crystal	space group	theory	volume [Å³/atom]	expt.
Rb₆AlSb₃	P2₁/m	r2SCAN	41.0	volume 40.44 Å³/atom (diffraction)
Bi₂O₂(SO₃)	Pc	r2SCAN	16.0	-